Formula & Space group & Case & Functional & Remark & Result & measured \\
\hline
HfZrN2O & I4mm & - & DFT-HSE06 & - & computed smallest direct gap 3.204 eV & - \\
AgNCO & R-3 & at a pressure of 4 GPa & DFT-r2SCAN & - & lattice constant a 14.69 Å; lattice constant c 5.629 Å; density 4.260 g/cm³; mean distance to the nearest neighbour 1.427 Å & AgNCO (trigonal, R-3) at ambient pressure: a = 15.427, c = 5.726 Å (single crystal, X-ray diffraction), density = 3.796 g/cm³ (single crystal, X-ray density, X-ray diffraction) \\
Sr2ZrPbO6 & Pm & - & SevenNet-0 (machine-learned potential) & without LO-TO splitting & highest zone-center phonon 710 cm-1 & - \\
Pt4Pd3Si & I4/mmm & +2.25% [110]/[001] shear strain & TASK & - & density of states within about 0.2 eV of the Fermi level 0.919 states/eV per atom & - \\
K2SrTa2O7 & I4/mmm & at 9 GPa & DFT-r2SCAN & - & lowest optical phonon at the zone centre (negative if imaginary) 71.25 cm⁻¹; mean electronic relative permittivity 3.909; long-wavelength refractive index (mean over directions) 1.977; birefringence (extraordinary less ordinary index) -0.090 & - \\
ε-InSe & P-6m2 & +1.5% uniaxial strain along [11-20], other dimensions held & r2SCAN+D3(BJ) & - & mean distance to the nearest neighbour 2.648 Å; shortest distance from In to its first shell of neighbours 2.647 Å; longest distance from In to its first shell of neighbours 2.789 Å & - \\
BeMn3Se4 & R3m & using the BeZn3Se4 cell parameters & DFT-HSE06 & - & computed band gap 1.21 eV & - \\
SiC & P-6m2 & at 4 GPa & rev-vdW-DF2 & - & volume 12.5 Å³/atom & SiC (24-layer polytype, R3m) at ambient pressure: volume = 10.37 Å³/atom (diffraction) \\